Simulation summary

When Li2(NH3)8Te2 in P-1 is calculated with r²SCAN+rVV10, the mass density is 1.88 g cm⁻³, the decomposition energy (negative if stable) is -30 meV/atom and the cohesive energy is 3.30 eV/atom.
When florenskyite (TiFeP) is calculated with PBEsol+DMFT at 600 K with a fixed double counting, paramagnetic, the DMFT-calculated electronic gap of the paramagnet is 0.0 eV, the mass enhancement m*/m from DFT+DMFT is 1.84, the γ_DMFT per f.u. is 17.5 mJ/(mol K²), the largest DMFT instantaneous on-site magnetic moment (z component) is 1.85 μ_B and the largest long-lived local moment along one axis in paramagnetic DMFT is 0.79 μ_B.
When KBa2Ga2F11 in I4/mmm, #139 is calculated with HSE, the calculated band gap E_g is 8.7 eV.
Experiment gives CoNbO4 (C2/m) a volume of 11.76 Å³/atom (diffraction). We ran BEEF-vdW on CoNbO4 in C2/m and found that its V/N is 12 Å³/atom.
We ran G0W0's levels and their symmetry (from r²SCAN, with HSE06's spin-orbit coupling) on TiZn2Sn in P4/mmm, #123 (start: r²SCAN) and found that its G0W0 class margin is 1.69 eV.
We ran r²SCAN on the (210) surface of Pt11In5 in P2/m and found that its E_vac − E_F is 4.9 eV.
When the (20-1) surface of ScHf4NbSi4 in Pm is calculated with r²SCAN, the γ_surf is 2.4 J m⁻².
When half-Heusler TiIrSb is calculated with r²SCAN, the V/N is 19 Å³/atom.
When MgBe2Se3 in Cc, #9 is calculated with r²SCAN+rVV10, the E_f is -1.1 eV/atom.
When TiV2O6 in P42/mnm is calculated with HSE, the calculated band gap E_g is 2.1 eV.
When La2Si3O9 in P63/m, #176 is calculated with G0W0 from HSE06, the lowest direct HSE06+G0W0 bandgap is 7.88 eV and the minimum direct gap minus fundamental gap (G0W0 on HSE06) is 0.28 eV.
We ran r²SCAN on Sc2Fe3Ir in R-3m, #166 and found that its bulk modulus is 144 GPa.
We ran r²SCAN on CaLaC in R3m, #160 and found that its bulk modulus is 30 GPa.
When La2RuC4 in Ibam is calculated with r²SCAN, the highest Γ-point phonon frequency without LO–TO splitting is 1363 cm⁻¹.
We ran r²SCAN on Rb2CrSe3 in Cmcm, #63 and found that its mass density is 4.07 g cm⁻³, its decomposition energy (negative if stable) is 60 meV/atom, its cohesive energy is 3.13 eV/atom and its density of states at the Fermi level is 0.41 per eV per atom.
When AgMnF6 in P-1, #2 is calculated with r²SCAN, the bulk modulus is 34 GPa.
When HgC4H10S2 in C2/c, #15 is calculated with r²SCAN+D4, the net magnetic moment μ is 0.0 μB per atom.
When pseudobrookite-type CoTi2O5 is calculated with HSE, the Young's modulus calculated with HSE06 is 194 GPa, the modulus of rigidity is 72.8 GPa and the Heyd–Scuseria–Ernzerhof (HSE06) bulk modulus B is 193 GPa.
When Ba8Sb4O17 in Cm, #8 is calculated with r²SCAN, the E_f is -2.4 eV/atom.
We ran HSE on perovskite GdGaO3 and found that its V/N is 11 Å³/atom.
When Mg2Si5N8 in Cc, #9 is calculated with r²SCAN+rVV10, the modulus of rigidity is 111 GPa and the modulus of elasticity in tension is 273 GPa.
When PbTi2O6 in C2/m is calculated with r²SCAN+U, the mass density is 6.09 g cm⁻³ and the decomposition energy (negative if stable) is 19 meV/atom.
We ran r²SCAN+rVV10 on C6H14N4 in C2/c, #15 and found that its modulus of rigidity is 4 GPa and its modulus of elasticity in tension is 11 GPa.
Experiment gives PtO (P42/mmc) a volume of 12.34 Å³/atom (diffraction). We ran r²SCAN+rVV10 on PtO in P42/mmc, #131 and found that its V/N is 13 Å³/atom.